{"formula": "NbMoCu2Al4", "sg": "P-4m2, tetragonal", "xc": "DFT (r2SCAN)", "lattice constant a [Å]": 3.671, "lattice constant c [Å]": 8.658, "density [g/cm³]": 6.032, "mean distance to the nearest neighbour [Å]": 2.596}
{"formula": "MnNiSeS", "sg": "Pmm2, orthorhombic", "xc": "r2SCAN+rVV10", "lattice constant a [Å]": 3.595, "lattice constant b [Å]": 3.623, "lattice constant c [Å]": 5.263, "density [g/cm³]": 5.442, "mean distance to the nearest neighbour [Å]": 2.206, "shortest distance from Ni to its first shell of neighbours [Å]": 2.175}
{"formula": "HfSSe", "sg": "P63mc", "xc": "r2SCAN+rVV10", "lattice constant a [Å]": 3.687, "lattice constant c [Å]": 12.23, "density [g/cm³]": 6.678, "mean distance to the nearest neighbour [Å]": 2.580}
{"formula": "CdHgSe2", "sg": "P4/mmm", "xc": "DFT (r2SCAN)", "lattice constant a [Å]": 4.013, "lattice constant c [Å]": 17.50, "density [g/cm³]": 8.324, "mean distance to the nearest neighbour [Å]": 2.836, "shortest distance from Cd to its first shell of neighbours [Å]": 2.831, "longest distance from Cd to its first shell of neighbours [Å]": 2.860}
{"formula": "C5H4N2O3S2", "sg": "P-1, triclinic", "measured": "a = 5.833, b = 7.459, c = 9.197 Å (293 K, X-ray diffraction, on the paper's own axes)", "xc": "r2SCAN+D3(BJ)", "lattice constant a [Å]": 5.749, "lattice constant b [Å]": 7.332, "lattice constant c [Å]": 8.989, "density [g/cm³]": 1.965, "mean distance to the nearest neighbour [Å]": 1.232}
{"formula": "Fe4NiAl5", "sg": "P4/mmm", "xc": "DFT-PBEsol", "lattice constant a [Å]": 2.856, "lattice constant c [Å]": 14.14, "density [g/cm³]": 6.001, "mean distance to the nearest neighbour [Å]": 2.456}
{"formula": "ordered In2.5Ga0.5S4", "sg": "I-4, tetragonal", "xc": "DFT (r2SCAN)", "lattice constant a [Å]": 9.113, "lattice constant c [Å]": 7.904, "density [g/cm³]": 4.555, "mean distance to the nearest neighbour [Å]": 2.465}
{"formula": "Hf2Zr2Al3", "sg": "P6/mmm", "case": "+2% biaxial strain in the (0001) plane", "xc": "DFT (r2SCAN)", "lattice constant a [Å]": 5.486, "lattice constant c [Å]": 5.361, "density [g/cm³]": 7.371, "mean distance to the nearest neighbour [Å]": 2.808, "shortest distance from Al to its first shell of neighbours [Å]": 2.743, "longest distance from Al to its first shell of neighbours [Å]": 3.114}
{"formula": "ordered V3Te0.5Se0.5", "sg": "P3, trigonal", "xc": "DFT (r2SCAN)", "lattice constant a [Å]": 6.786, "lattice constant c [Å]": 8.308, "density [g/cm³]": 7.701, "mean distance to the nearest neighbour [Å]": 2.457, "shortest distance from V to its first shell of neighbours [Å]": 2.374, "longest distance from V to its first shell of neighbours [Å]": 3.065}
{"formula": "WOBr3", "sg": "C2/m, monoclinic", "measured": "WOBr3 (phase not stated): density = 5.87 g/cm³", "xc": "r2SCAN+rVV10", "lattice constant a [Å]": 13.10, "lattice constant b [Å]": 3.770, "lattice constant c [Å]": 11.32, "density [g/cm³]": 5.873, "mean distance to the nearest neighbour [Å]": 2.249, "β of the conventional cell [°]": 117.2}
{"formula": "Hf2Zr3N4", "sg": "P-3m1, trigonal", "case": "at 6 GPa", "xc": "DFT (r2SCAN)", "lattice constant a [Å]": 3.194, "lattice constant c [Å]": 13.10, "density [g/cm³]": 9.851, "mean distance to the nearest neighbour [Å]": 2.250, "shortest distance from Hf to its first shell of neighbours [Å]": 2.214, "longest distance from Hf to its first shell of neighbours [Å]": 2.235}
{"formula": "AgCd2GaS4", "sg": "Pmn21, orthorhombic", "case": "-1.5% biaxial strain in the (001) plane", "measured": "AgCd2GaS4 (Pmn21): a = 8.139, b = 6.939, c = 6.601 Å (on the paper's own axes); unstrained AgCd2GaS4 (orthorhombic, Pmn21): density = 4.726 g/cm³ (X-ray density)", "xc": "DFT (r2SCAN)", "lattice constant a [Å]": 8.053, "lattice constant b [Å]": 6.824, "lattice constant c [Å]": 6.724, "density [g/cm³]": 4.770, "mean distance to the nearest neighbour [Å]": 2.368, "shortest distance from S to its first shell of neighbours [Å]": 2.273}
{"formula": "Sc2GeTe", "sg": "P3m1, trigonal", "xc": "DFT (r2SCAN)", "lattice constant a [Å]": 4.011, "lattice constant c [Å]": 13.67, "density [g/cm³]": 5.061, "mean distance to the nearest neighbour [Å]": 2.809}
{"formula": "Sr2MgPd4Sb3", "sg": "P-4m2", "xc": "DFT (r2SCAN)", "lattice constant a [Å]": 4.592, "lattice constant c [Å]": 10.82, "density [g/cm³]": 7.210, "mean distance to the nearest neighbour [Å]": 2.817}
{"formula": "4Hc-TaSe2", "sg": "P63mc", "case": "-0.5% biaxial strain in the (0001) plane", "measured": "unstrained TaSe2 (2H, P63/mmc): density = 8.66 g/cm³; unstrained TaSe2 (4Hc, P63mc): a = 3.434 Å", "xc": "r2SCAN+D3(BJ)", "lattice constant a [Å]": 3.433, "lattice constant c [Å]": 25.71, "density [g/cm³]": 8.578, "mean distance to the nearest neighbour [Å]": 2.589, "shortest distance from Ta to its first shell of neighbours [Å]": 2.587, "longest distance from Ta to its first shell of neighbours [Å]": 2.592}
{"formula": "Mg3Y3PtCu2", "sg": "P-62m, hexagonal", "case": "at 8 GPa", "xc": "DFT (r2SCAN)", "lattice constant a [Å]": 7.119, "lattice constant c [Å]": 3.994, "density [g/cm³]": 6.270, "mean distance to the nearest neighbour [Å]": 2.764, "shortest distance from Mg to its first shell of neighbours [Å]": 2.647, "longest distance from Mg to its first shell of neighbours [Å]": 3.246}
{"formula": "ZrTeS2", "sg": "Pm, monoclinic", "case": "+3% biaxial strain in the (001) plane", "xc": "r2SCAN+D3(BJ)", "lattice constant a [Å]": 5.649, "lattice constant b [Å]": 3.871, "lattice constant c [Å]": 9.182, "density [g/cm³]": 4.708, "mean distance to the nearest neighbour [Å]": 2.480, "shortest distance from S to its first shell of neighbours [Å]": 2.058}
{"formula": "WMn2Ge", "sg": "P4/mmm, tetragonal", "case": "+0.75% biaxial strain in the (001) plane", "xc": "DFT (r2SCAN)", "lattice constant a [Å]": 2.998, "lattice constant c [Å]": 5.647, "density [g/cm³]": 11.99, "mean distance to the nearest neighbour [Å]": 2.542, "shortest distance from Mn to its first shell of neighbours [Å]": 2.537, "longest distance from Mn to its first shell of neighbours [Å]": 2.998}
{"formula": "USi2", "sg": "I41/amd", "measured": "a = 3.98 Å (X-ray diffraction), density = 8.98 g/cm³ (α (θ), tetragonal)", "xc": "DFT (r2SCAN)", "lattice constant a [Å]": 3.865, "lattice constant c [Å]": 14.08, "density [g/cm³]": 9.287, "mean distance to the nearest neighbour [Å]": 2.514}
{"formula": "Cu2HPS4", "sg": "P1", "xc": "DFT-PBEsol", "lattice constant a [Å]": 4.974, "lattice constant b [Å]": 5.077, "lattice constant c [Å]": 6.202, "density [g/cm³]": 3.685, "mean distance to the nearest neighbour [Å]": 1.936}
{"formula": "In2Ga2P3As", "sg": "P3m1", "xc": "DFT (r2SCAN)", "lattice constant a [Å]": 4.034, "lattice constant c [Å]": 13.39, "density [g/cm³]": 4.724, "mean distance to the nearest neighbour [Å]": 2.457}
{"formula": "chalcopyrite-type ZnSiP2", "measured": "a = 5.4, c = 10.441 Å (chalcopyrite, 298 K), density = 3.35 g/cm³ (chalcopyrite, pycnometric)", "xc": "hybrid DFT (HSE06)", "lattice constant a [Å]": 5.403, "lattice constant c [Å]": 10.46, "density [g/cm³]": 3.379, "mean distance to the nearest neighbour [Å]": 2.285, "shortest distance from Zn to its first shell of neighbours [Å]": 2.380, "longest distance from Zn to its first shell of neighbours [Å]": 2.380}
{"formula": "Fr2Pd2Br3Cl3", "sg": "R-3m", "xc": "DFT (r2SCAN)", "lattice constant a [Å]": 7.329, "lattice constant c [Å]": 17.93, "density [g/cm³]": 6.003, "mean distance to the nearest neighbour [Å]": 2.797}
{"formula": "Sn5Te7", "sg": "P-3m1", "xc": "r2SCAN+rVV10", "lattice constant a [Å]": 4.317, "lattice constant c [Å]": 23.71, "density [g/cm³]": 6.451, "mean distance to the nearest neighbour [Å]": 3.007}